Simulation summary

Q: What does optB88-vdW give for the Pd-In compound Pd<sub>2</sub>In<sub>3</sub> (space group P-3m1) (remark: doubtful: it includes the strain energy of another functional's geometry)?
A: The E<sub>form</sub> is -0.40 eV per atom.
Measurements on it find a formation enthalpy of -276.1 kJ/mol (powder, 320 K, tin solution calorimetry).

Q: What does HSE give for the lithium gold selenide LiAuSe (space group Cmcm)?
A: The E<sub>form</sub> is -0.73 eV per atom.

Task: estimate the OFR2 result for the Rh-Sn compound Rh<sub>3</sub>Sn (space group Pm-3m) (remark: doubtful: it includes the strain energy of another functional's geometry).
Answer: E<sub>form</sub> -0.21 eV per atom

Q: What does r²SCAN give for the Sr-Cu-Bi compound Sr<sub>2</sub>CuBi (space group Fm-3m)?
A: The E<sub>form</sub> is -0.55 eV per atom.

Q: What does r²SCAN give for LaCoInGaBi (space group Pmm2) (periodic 2/2 multilayer)?
A: The E<sub>form</sub> is -0.38 eV per atom.

Q: What does r2SCAN+rVV10 give for the W-Co-Pt compound WCo<sub>4</sub>Pt (space group F-43m) (remark: doubtful: it includes the strain energy of another functional's geometry)?
A: The E<sub>form</sub> is 0.00 eV per atom.

Q: What does HSE give for the cesium lead phosphide CsPbP (space group R3m)?
A: The E<sub>form</sub> is -0.29 eV per atom.

Q: What does RPA@r2SCAN give for LiNbO3-type MgTiO3 (space group R3c)?
A: The E<sub>form</sub> is -3.17 eV per atom.
Measurements on MgTiO3 (R-3) find a formation enthalpy of -1570 kJ/mol (298 K, Kubaschewski's thermochemical tables).

Task: estimate the r²SCAN result for the Mn-Rh-Co-Ga compound MnRhCoGa (space group F-43m).
Answer: E<sub>form</sub> -0.45 eV per atom

Q: What does r²SCAN give for YScTa<sub>2</sub>Ir<sub>4</sub>Sb<sub>4</sub> (space group P2<sub>1</sub>) (periodic 2/2 multilayer)?
A: The E<sub>form</sub> is -0.90 eV per atom.

Task: estimate the HSE result for AgAsSe (space group Pnma) (remark: doubtful: it includes the strain energy of another functional's geometry).
Answer: E<sub>form</sub> -0.13 eV per atom

Task: estimate the WC result for TiB (space group Pnma) (remark: doubtful: it includes the strain energy of another functional's geometry).
Answer: E<sub>form</sub> -0.87 eV per atom
Experiment gives TiB (Pnma) a formation enthalpy of -160.2 kJ/mol (orthorhombic, 298 K).

Q: What does GGA-PBEsol give for the Sr-Au-Bi compound Sr<sub>2</sub>AuBi (space group Fm-3m)?
A: The E<sub>form</sub> is -0.84 eV per atom.

Task: estimate the GGA-PBEsol result for the strontium platinum germanide SrPt<sub>2</sub>Ge (space group R-3m).
Answer: E<sub>form</sub> -0.69 eV per atom

Q: What does RPA@r2SCAN give for molybdenum dioxide (space group R3m)?
A: The E<sub>form</sub> is -1.88 eV per atom.
Experiment gives MoO2 (P21/c) a formation enthalpy of -2.035 eV/atom (298 K).

Task: estimate the GGA-PBEsol result for indium monosulfide (space group Fm-3m).
Answer: E<sub>form</sub> -0.47 eV per atom
In experiments on InS (Pnnm), the formation enthalpy is -33 kcal/mol (298 K).